crystal, symmetry, system, method, remark, result, lab value
lenaite (AgFeS₂), -, (100) face, r2SCAN, may be polar, surface energy 0.73 J/m², -
NbRhGe, Pnma, -, r2SCAN, -, density 9.66 g/cm³; energy above competing phases -109 meV/atom; cohesive energy 5.92 eV/atom; states at Fermi level 0.20 per eV per atom, -
FeNbO₄, "I4₁md, no. 109", -, r2SCAN, -, volume 11.1 Å³ per atom, FeNbO4 (P2/c): volume = 10.82 Å³/atom (diffraction)
Er2OsCd, P4/mmm, -, r2SCAN+rVV10, -, bulk modulus 88 GPa, -
Sr₂ScRuO₆, "C2/m, no. 12", v_O[0] center, r2SCAN, -, change of the net moment by a vacancy 1.17 μB, -
Mn₁₆O₃₁F, "Fmm2, no. 42", -, "r2SCAN+U, from the elastic constants", -, longitudinal sound speed of a polycrystal 8.70 km/s; shear sound speed of a polycrystal 4.75 km/s; Debye temperature from the elastic constants 733 K, -
Mg6AuIn3, P21/m, -, r2SCAN, -, energy of formation -0.22 eV per atom, -
Rb₂TeO₃, "C2/m, no. 12", -, r2SCAN, -, calculated least direct gap 4.09 eV, -
Ti₂SnO₆, "P4₂/mnm, no. 136", F_O center, the study of a defect in HSE06 (with r2SCAN's lattice and size correction), -, "dopant donor level below the conduction-band bottom, by HSE06 0.21 eV; defect's deepest level by HSE06, from the nearer band edge 0.21 eV", -
Fe5Ge2, C2/m, -, r2SCAN, -, bulk modulus 144 GPa, -
KPd₅As₃, "Cmcm, no. 63", -, r2SCAN, -, energy of formation -0.48 eV per atom, -
Th₂Zn₁₇ (0001), "R3̄m, no. 166", -, RPBE, -, adsorption energy of N by RPBE -1.16 eV, -
AgGePS, "Pca2₁, no. 29", -, HSE06, -, calculated band gap 1.73 eV, -
Mn3CrSe6, R-3, -, r2SCAN+rVV10, -, density 5.56 g/cm³; energy above competing phases 38 meV/atom; cohesive energy 3.80 eV/atom; states at Fermi level 0.35 per eV per atom, -
LiBiS2, R-3m, -, HSE06, -, calculated least direct gap 2.02 eV; calculated band gap with spin-orbit coupling 1.28 eV, -
half-Heusler YPdSb (100), "F4̄3m, no. 216", -, r2SCAN, may be polar, surface energy 1.15 J/m², -